Within DFT (r2SCAN), CuBiF4 [R-3m, rhombohedral] (pressurized to 2.5 GPa) is found to have an average volume per atom of 14 Å³ per atom.
tetragonal ZrO2 (-2% [110] uniaxial strain) was studied in PET-OMat-S (machine-learned potential), where its average volume per atom equals 11 Å³ per atom. Experiment gives unstrained ZrO2 (P42/nmc) a volume of 11.16 Å³/atom (diffraction).
Within DFT (r2SCAN), ZrSi3O8 [Cmmm, orthorhombic] is found to have an average volume per atom of 9 Å³ per atom.
Within DFT-PBE, HfTa2Nb2C5 [R-3m] (-3% biaxial strain in the (0001) plane) is found to have an average volume per atom of 11 Å³ per atom.
Within PBE+D3(BJ), NbMo3S8 [P-6m2] (+0.75% uniaxial strain along [0001]) is found to have an average volume per atom of 18 Å³ per atom.
B2 LiHg was studied in PBE+D3(BJ), where its average volume per atom equals 17 Å³ per atom. As measured, it has a volume of 17.76 Å³/atom (diffraction).
CaIn2Si2 [P4mm] (+2% biaxial strain in the (001) plane) was studied in DFT-PBEsol, where its average volume per atom equals 28 Å³ per atom.
c-BN ((001)-plane biaxial strain: -2.4%) was studied in DFT-PBE, where its average volume per atom equals 6 Å³ per atom. In experiments on unstrained BN (F-43m), the volume is 5.91 Å³/atom (diffraction).